First-principles data

InKSe2 (#43) by HSE06+D3 → calculated band gap 2.46 eV [measured: InKSe2 (C2/c): band gap 2.71 eV (film, UV/visible spectroscopy)]
V3Si2O8 (Cmce) by DFT-HSE06 → calculated band gap 1.77 eV
rutile GeO2 by DFT-HSE06 → calculated band gap 3.82 eV [measured: band gap 4.68 eV (rutile)]
monoclinic LiYO2 (P21/c) by r2SCAN0 → calculated band gap 6.91 eV
PtRb2C2 (#164) by DFT-HSE06 → calculated band gap 1.79 eV
ScHgCsTe3 (#63) by DFT-HSE06 → calculated band gap 1.50 eV
BaPd2S4 (P21/m) by DD-r2SCANH with spin-orbit coupling → calculated band gap 1.70 eV
ordered MgTe0.5Se0.5 (#115) by r2SCAN+rVV10 → calculated band gap 2.50 eV